Calculated properties

Crystal	Space group	System	Method	Remark	net spin moment [μ_B/atom]	experiment
V3NiNa2O10	Pm	-	r2SCAN	-	0.19	-
TaFeS4	Cmmm	(001) in-plane biaxial strain of +1%	PBE	-	0.00	-
Fe3Ni2	I4/mmm	-	PBEsol	doubtful	1.84	Fe0.6Ni0.4 (alloy, Fm-3m): saturation moment per atom = 1.78 μB (magnetisation)
Ni3ZnO4	R-3m	(0001) in-plane biaxial strain of +1%	vdW-DF	-	0.00	-
CeAlSn	I41md	-1.6% biaxial strain in the (001) plane	PBEsol	-	0.32	-
Mn2S2Se	-	nanosheet	PBEsol	doubtful	1.60	-
Fe2Co7Ni	P3m1	+1.5% biaxial strain in the (0001) plane	PBE	-	1.69	-
Mn2LaSi2	I4/mmm	-	r2SCAN	-	0.86	saturation moment per atom = 0.616 μB (ThCr2Si2 type, powder, 4.2 K, at 20 kOe, Faraday method)